{"formula": "RuFe2Pd", "sg": "P4/mmm", "case": "(110) surface, 4.2 Å film", "xc": "MACE-MPA-0 (machine-learned potential)", "remark": "not the ground state", "specific surface energy [J m⁻²]": 1.69}
{"formula": "VCl3", "sg": "R-3", "case": "free-standing 2D crystal, 2-layer slab", "xc": "PBE+D3(BJ)", "E_vac − EF [eV]": 5.87}
{"formula": "Zn2PBr", "sg": "P3m1", "xc": "r2SCAN+D4+SOC", "atomic volume [Å3/atom]": 23.5}
{"formula": "ordered Al0.25Ga0.75P0.25As0.5Sb0.25", "sg": "Cm", "xc": "HSE06+D3(BJ)-ATM", "remark": "doubtful: it includes the strain energy of another functional's geometry", "formation energy referenced to the P-42m phases of Ga4PAs2Sb and Al4PAs2Sb [meV per atom]": 1.282}
{"formula": "Sb4SeTe5", "sg": "P2/m", "case": "sheet, 1 layer", "xc": "r2SCAN+D3(BJ)", "E_vac − E_CBM [eV]": 4.26}
{"formula": "Sc2Se2Te", "sg": "R3m", "case": "free-standing 2D crystal, 3-layer slab", "xc": "DFT-HSE06", "computed minimum vertical band gap [eV]": 1.672}
{"formula": "3R-MoS2", "sg": "R3m", "case": "free-standing 2D crystal, 2-layer slab", "xc": "HSE06@PBE", "computed minimum vertical band gap [eV]": 2.218}
{"formula": "GeSi4", "sg": "C2/m", "case": "neutral Si vacancy (site 3 of 4), 30-atom cell", "xc": "DFT-PBE", "remark": "doubtful: a label or description may not fit the structure that was computed", "net spin magnetic moment per cell [Bohr magnetons]": 0.107, "highest spin magnetic moment among all atomic sites [Bohr magnetons]": 0.009}
{"formula": "rutile RuO2", "case": "neutral O vacancy (V_O), 24-atom cell, O-rich growth conditions", "xc": "DFT-PBEsol", "E_form [eV]": 3.95}
{"formula": "BaSrCuO2Br", "sg": "R3m", "case": "La substituting for Ba, 1 in 4", "xc": "HSEsol", "remark": "doubtful", "computed largest Eg near the Fermi energy [eV]": 3.236, "net spin magnetic moment per cell [Bohr magnetons]": 0.498, "highest spin magnetic moment among all atomic sites [Bohr magnetons]": 0.013}
{"formula": "FePdNi", "sg": "Imm2", "xc": "DFT-PBEsol", "density of states within about 0.2 eV of the Fermi energy [states/eV per atom]": 0.729, "Fermi velocity averaged over the Fermi surface [10⁵ m/s]": 3.721, "DOS spin polarization near EF [%]": -57.06, "highest spin magnetic moment among all atomic sites [Bohr magnetons]": 2.854}
{"formula": "BN", "sg": "P-6m2", "case": "neutral interstitial Li (Li_i), calculated in a cell of 48 atoms", "xc": "rev-vdW-DF2", "remark": "doubtful: the moment doesn't fit the electron count, so bands are partly filled on this k-mesh", "net spin magnetic moment per cell [Bohr magnetons]": 0.854, "highest spin magnetic moment among all atomic sites [Bohr magnetons]": 0.152}
{"formula": "NbWSe2Te2", "sg": "P3m1", "case": "P replacing Se (P_Se) (next to 3 Nb), 1 out of 8", "xc": "PBE+D3(BJ)", "density of states within about 0.4 eV of the Fermi energy [states/eV per atom]": 0.433}
{"formula": "NbMo2", "sg": "P-3m1", "xc": "revPBE", "density of states within about 0.2 eV of the Fermi energy [states/eV per atom]": 0.556}
{"formula": "ordered Sn0.25Ge0.75", "sg": "R3m", "xc": "MACE-MPA-0 (machine-learned potential)", "atomic volume [Å3/atom]": 26.2}
{"formula": "Ga2AlP3", "sg": "I-4m2", "case": "(100) surface, 7.7 Å film", "xc": "DFT-PBEsol", "⟨dNN⟩ [angstrom]": 2.332, "vertical distance between the film's topmost and bottommost nuclei [angstrom]": 6.245, "smallest interatomic separation [angstrom]": 2.317}
{"formula": "Li2PbGeSe4", "sg": "I-4", "case": "Sn replacing Pb (Sn_Pb), 1 out of 4", "xc": "PBE+D3(BJ)", "computed largest Eg near the Fermi energy [eV]": 0.428, "computed electronic gap between occupied and empty levels [eV]": 0.428}
{"formula": "rock-salt HfC (110)", "sg": "Fm-3m", "case": "8.1 Å thick film", "xc": "DFT-PBEsol", "specific surface energy [J m⁻²]": 3.91, "lab value": "HfC (phase not stated): mean surface energy = 2.13 J/m² (1723 K, multiphase equilibrium)"}
{"formula": "GaAlO3", "sg": "P21", "case": "N replacing O (N_O) (next to 1 Al and 2 Ga), N doping level: 5.56%", "xc": "HSE06@PBE", "remark": "doubtful", "computed largest Eg near the Fermi energy [eV]": 2.981, "lab value": "GaAlO3 (alloy, R-3c): band gap = 6.45 eV (film, XPS energy-loss onset)"}
{"formula": "FeSi-type OsSi (001)", "case": "4.8 Å thick film", "xc": "DFT-r2SCAN", "⟨dNN⟩ [angstrom]": 2.429, "vertical distance between the film's topmost and bottommost nuclei [angstrom]": 3.362, "smallest interatomic separation [angstrom]": 2.397}
{"formula": "NiSi2 (0001)", "sg": "P-3m1", "case": "21.2 Å thick film", "xc": "revPBE", "E_vac − EF [eV]": 5.28, "lab value": "NiSi2 (Fm-3m): work function = 5.03 eV"}
{"formula": "ordered W0.5Mo0.5S0.5Se1.5", "sg": "Cm", "case": "free-standing 2D crystal, 2-layer slab", "xc": "HSE06@PBE", "computed energy gap [eV]": 1.82}
{"formula": "orthorhombic GeS", "sg": "Pnma", "xc": "rev-vdW-DF2", "atomic volume [Å3/atom]": 20.8, "lab value": "volume = 20.54 Å³/atom (diffraction)"}
{"formula": "hcp Cu (0001)", "case": "6.2 Å thick film", "xc": "DFT-PBEsol", "⟨dNN⟩ [angstrom]": 2.512, "vertical distance between the film's topmost and bottommost nuclei [angstrom]": 4.086, "smallest interatomic separation [angstrom]": 2.512}